DFT results

| crystal | symmetry | system | method | result | experimental value |
|---|---|---|---|---|---|
| SrPbTeO6 | P312 | temperature: 300 | Boltzmann equation in PET-MAD, on a structure that the potential relaxed and DFT didn't | share of the lattice thermal conductivity that is tunnelling between modes at 300 K by the Boltzmann equation in a learned potential 2.00 %; share of the heat-carrying phonons' scattering that is by four-phonon collisions at 300 K by the Boltzmann equation in a learned potential 6.0 %; free path beyond which half of the heat is carried at 300 K by the Boltzmann equation in a learned potential 44.8 nm; lattice thermal conductivity along a at 300 K by the Boltzmann equation in a learned potential 6.41 W/(m K); lattice thermal conductivity along b at 300 K by the Boltzmann equation in a learned potential 6.41 W/(m K); lattice thermal conductivity along c at 300 K by the Boltzmann equation in a learned potential 3.66 W/(m K) | - |
| YPdAg | Pnma | - | r²SCAN+rVV10 | plasma frequency along a 4.04 eV; plasma frequency along b 4.00 eV; plasma frequency along c 3.46 eV; highest plasma frequency of any direction 4.04 eV | - |
| C15 KBi2(110) | - | - | r²SCAN+rVV10 | work function 3.41 eV | - |
| 9R-BaMnO3 | - | - | r²SCAN+U | volume 13.0 Å³/atom | volume = 12.93 Å³/atom (diffraction) |